calcium thiogallate (CaGa₂S₄) (space group Cccm) (ε_[100] = +0.75%, uniaxial) was studied in PET-OMAD-S (machine-learned potential), where its volume equals 21.4 Å³/atom. As measured, unstrained CaGa2S4 (P21/c) has a volume of 22.55 Å³/atom (270 K, diffraction).
Within PBE+D3(BJ), LiMg2Hg (space group Fm-3m) is found to have a volume of 18.4 Å³/atom.
Within SevenNet-0 (machine-learned potential), KTlSnF6 (space group P3m1) is found to have a volume of 17.5 Å³/atom.
Within AM05, SrBaRu₂O₆ (space group Fm3̄m) (at 8 GPa) (remark: doubtful) is found to have a volume of 11.9 Å³/atom.
Within PBE+D3(BJ), GaAlAsSb (space group P3m1) is found to have a volume of 25.7 Å³/atom.
CoPt2Si6 (space group P-3m1) was studied in GGA-PBE, where its volume equals 15.1 Å³/atom.
orthorhombic nickel germanide (ε_[010] = +1%, uniaxial) was studied in GGA-PBE, where its volume equals 13.8 Å³/atom. Experiment gives unstrained NiGe (Pnma) a volume of 13.40 Å³/atom (diffraction).
ilmenite-type zinc metagermanate (ε_[11̄00] = -2%, uniaxial) was studied in GGA-PBE, where its volume equals 10.3 Å³/atom.
HfSnS2Se2 (space group P2/m) (+1% biaxial strain in the (100) plane) was studied in PBE+D3(BJ), where its volume equals 24.2 Å³/atom.
Within GGA-PBEsol, LaYAl₂O₆ (space group P4/mmm) (ε_[001] = +1.6%, uniaxial) is found to have a volume of 10.4 Å³/atom.
Within GGA-PBE, Ba2ZnTeO6 (space group Fm-3m) is found to have a volume of 14.0 Å³/atom.
Within GGA-PBE, Sr₂TiN₂Br₂ (space group I4/mmm) (at 10 GPa) is found to have a volume of 17.8 Å³/atom.
bismuth telluroiodide (BiTeI) (space group P6₃mc) was studied in PBE+D3(BJ), where its volume equals 37.2 Å³/atom.
Within MACE-MPA-0 (machine-learned potential), FeNi (space group R3̄m) is found to have a volume of 11.4 Å³/atom. Experimentally, FeNi (P4/mmm) has a volume of 11.49 Å³/atom (diffraction).
Within MACE-MPA-0 (machine-learned potential), RuAg (space group Cmmm) is found to have a volume of 15.9 Å³/atom.
Within DFT-LDA, NbMo₃S₈ (space group Pmm2) is found to have a volume of 17.1 Å³/atom.
rock-salt barium oxide (space group Fm3̄m) was studied in PBE+SOC, where its volume equals 21.8 Å³/atom.
Within GGA-PBE, HfCoSi (space group Pnma) is found to have a volume of 14.5 Å³/atom.
Within PET-OMat-S (machine-learned potential), Co3NiTi4 (space group Im-3m) is found to have a volume of 13.3 Å³/atom.
TaNbC₂ (space group P4/mmm) was studied in r²SCAN, where its volume equals 11.2 Å³/atom.
AgCuNiSn (space group Pmm2) (+3% uniaxial strain along [001]) was studied in PET-OMat-S (machine-learned potential), where its volume equals 15.6 Å³/atom.
Fe₇Co₄Ni₃ (space group P4/mmm) was studied in EAM (force field), where its volume equals 11.4 Å³/atom.
TiW₂TaSi₄ (space group Pmm2) was studied in GGA-PBE, where its volume equals 15.3 Å³/atom.
Within GGA-PBEsol, BaSr₂Ti₃O₉ (space group Cmmm) (+1% isotropic strain within the (001) plane) is found to have a volume of 12.3 Å³/atom.